According to r2SCAN meta-GGA, Ga₃SrSi (space group I4mm) has a ρ_ab (phonon-limited, 300 K) of 12.57 μΩ·cm, a phonon-induced electrical resistivity in the c direction at 300 K of 72.39 μΩ·cm, a λ of 0.377 and an electron MFP at 300 K of 12.16 nm.
Experimentally, PbFe0.5Nb0.5O3 (perovskite, Cm) has a band gap of 2.55 eV (powder, UV-Vis spectroscopy). According to HSE06 hybrid DFT, Pb2FeNbO6 (space group Fm-3m) (remark: not the ground state) has a calculated energy gap of 2.63 eV.
According to DFT (PBEsol), AlTl₂H₅ (space group P4/mmm) has an atomic volume of 14.8 Å³ per atom.
At the HSE06 hybrid DFT level, Mo₃RuCN (space group Imm2) (on the lattice of TiMo3CN) shows a calculated energy gap of 0.00 eV.
According to r2SCAN meta-GGA, Sc₄SbTe₄ (space group C2/m) (-3% uniaxial strain along [001]) has an atomic volume of 27.6 Å³ per atom.
At the WC level, Cs₂SI₄Br₂ (space group I4/mmm) (remark: doubtful: it includes the strain energy of another functional's geometry) shows a formation energy from the elements of -0.90 eV/atom.
According to vdW-DF2, RhPd₃ (space group Pm-3m) has a lowest zone-center optical phonon frequency (negative if imaginary) of 127.8 cm-1.
According to DFT (PBEsol), Al₂InAsSb₂ (space group P3m1) (on the lattice of InGa2AsSb2) has a lowest zone-center optical phonon frequency (negative if imaginary) of 35.16 cm-1.